[r2SCAN+D3(BJ)] TaW3Se8 [#25]: volume = 21 Å³/atom
[WC] Ga2BN3 [Imm2], at 10 GPa: volume = 9 Å³/atom
[HISS] TaNbNi2Si2 [#31], at 16 GPa: volume = 12 Å³/atom
[DFT-r2SCAN] Sn3GeO [Cmcm]: volume = 21 Å³/atom
[DFT-PBEsol] CoGaAl [P42/mmc], +3% uniaxial strain along [001]: volume = 15 Å³/atom
[DFT-PBEsol] In3AsSb2 [#8], -0.8% uniaxial strain along [010]: volume = 25 Å³/atom
[DFT-PBEsol] Ca2LaNbO6 [#12]: volume = 14 Å³/atom
[DFT-r2SCAN] niobium dioxide [#141]: volume = 12 Å³/atom [measured: NbO2 (I41/a): volume = 11.71 Å³/atom (diffraction)]
[DFT-PBEsol] Ta9S8 [#1]: volume = 17 Å³/atom
[MACE-MPA-0 (machine-learned potential)] Pd2AgS4 [#10]: volume = 20 Å³/atom
[DFT-r2SCAN] PtIn2GeO6 [#146], +1.2% uniaxial strain along [0001]: volume = 12 Å³/atom
[HSE06+D3] C6H4BrNO3 [#14], at 1 GPa: volume = 11 Å³/atom [measured: C6H4BrNO3 (P21/c) at ambient pressure: volume = 12.58 Å³/atom (293 K, diffraction)]
[DFT-HSE06] TiIrRhIn [#119]: volume = 15 Å³/atom
[PET-OMat-S (machine-learned potential)] Mg4Pt2PdAg [#166]: volume = 17 Å³/atom
[DFT-r2SCAN] Ba2TlPCl2 [#187], +4.5% biaxial strain in the (0001) plane: volume = 37 Å³/atom
[DFT-r2SCAN] Cu4In2Al2S6TeSe [#1], at 1 GPa: volume = 21 Å³/atom
[SCAN+rVV10] Zn2SnSiP4 [#82]: volume = 20 Å³/atom
[MACE-MPA-0 (machine-learned potential)] MnFe6Ge6 [Immm]: volume = 14 Å³/atom
[PET-OMat-S (machine-learned potential)] TaFeNi2 [#139]: volume = 12 Å³/atom
[DFT-PBEsol] Ba2SrSn3O9 [Cmmm]: volume = 14 Å³/atom
[DFT-HSE06] LiNbS2 [#187]: volume = 16 Å³/atom [measured: LiNbS2 (P63/mmc): volume = 15.49 Å³/atom (diffraction)]
[PET-OMat-S (machine-learned potential)] BaYCrNiO5 [#99]: volume = 13 Å³/atom
[r2SCAN+SOC] YPd5Al4 [P4/mmm]: volume = 15 Å³/atom
[DFT-r2SCAN] Ba2LaRuO6 [#2]: volume = 16 Å³/atom [measured: volume = 15.59 Å³/atom (diffraction)]